Computed values

At the MACE-MPA-0 (machine-learned potential) level, cubic intermetallic SrSn3 (#221) shows a volume per atom of 29.0 Å3/atom.
At the DFT (PBE) level, Ir2P (Fm-3m) shows a volume per atom of 14.6 Å3/atom. As measured, it has a volume of 14.19 Å³/atom (diffraction).
At the MACE-MPA-0 (machine-learned potential) level, monoclinic SnSi2O6 (#15) shows a volume per atom of 12.6 Å3/atom.
According to DFT (PBEsol), Li2AgSb (F-43m) has a volume per atom of 17.5 Å3/atom. As measured, Li2AgSb (F-43m) has a volume of 17.83 Å³/atom (diffraction).
According to DFT-LDA, cubic BN has a volume per atom of 5.8 Å3/atom. As measured, it has a volume of 5.91 Å³/atom (diffraction).
At the DFT (PBEsol) level, CoAl (R-3m) shows a volume per atom of 12.0 Å3/atom.
At the r2SCAN meta-GGA level, hcp Sc shows a volume per atom of 25.0 Å3/atom. When Sc (P63/mmc) is measured, the volume is 25.00 Å³/atom (diffraction).
According to rigid-ion Morse (force field), orthorhombic GeZrO4 (#65) has a volume per atom of 11.1 Å3/atom. In the lab, GeZrO4 (I41/a) shows a volume of 10.41 Å³/atom (diffraction).
According to MACE-MPA-0 (machine-learned potential), cubic MgO (magnesium oxide) (#216) has a volume per atom of 12.2 Å3/atom. Measurements on MgO (Fm-3m) find a volume of 9.33 Å³/atom (298 K, diffraction).
According to PET-OMat-S (machine-learned potential), rhombohedral YInTeSe (#160) has a volume per atom of 31.7 Å3/atom.
According to MACE-MPA-0 (machine-learned potential), orthorhombic Cu3SbSe4 (#42) has a volume per atom of 23.6 Å3/atom. Experiment gives Cu3SbSe4 (I-42m) a volume of 22.59 Å³/atom (diffraction).
At the DFT (PBE) level, rhombohedral ScGaBi2O6 (scandium gallium bismuth oxide) (#146) shows a volume per atom of 13.4 Å3/atom.
At the EAM (force field) level, W5Re2 (C2/m) shows a volume per atom of 15.0 Å3/atom.
According to DFT (PBEsol), NaMoO2 (R-3m) has a volume per atom of 10.2 Å3/atom.
According to DFT (PBE), TaNbMo2Ir4Si4 (Pm) (remark: doubtful) has a volume per atom of 14.8 Å3/atom.
At the SevenNet-0 (machine-learned potential) level, A15 Mo3Re shows a volume per atom of 15.8 Å3/atom.
At the r2SCAN meta-GGA level, monoclinic TiMo2SnS8 (titanium molybdenum tin sulfide) (#12) shows a volume per atom of 20.6 Å3/atom.
According to WC, Ca3NSb (Pm-3m) has a volume per atom of 22.3 Å3/atom. Experimentally, Ca3NSb (Pm-3m) has a volume of 22.87 Å³/atom (diffraction).
At the PET-OMat-S (machine-learned potential) level, B2 NiAl (Pm-3m) shows a volume per atom of 12.0 Å3/atom. In the lab, it shows a volume of 11.96 Å³/atom (diffraction).
At the DFT (PBEsol) level, rhombohedral Na2Li2TaNb3O12 (#146) shows a volume per atom of 11.3 Å3/atom.
At the SevenNet-0 (machine-learned potential) level, quartz-type GeO2 shows a volume per atom of 14.3 Å3/atom. As measured, GeO2 (P3221) has a volume of 13.54 Å³/atom (298 K, diffraction).
According to r2SCAN meta-GGA, tetragonal SrPd2Ge2 (strontium palladium germanide) (#139) has a volume per atom of 19.9 Å3/atom.
According to GFN1-xTB (tight binding), tetragonal SnSi3 (tin silicide) (#115) has a volume per atom of 24.1 Å3/atom.
At the DFT-LDA level, rhombohedral GaAlNP (#160) shows a volume per atom of 15.1 Å3/atom.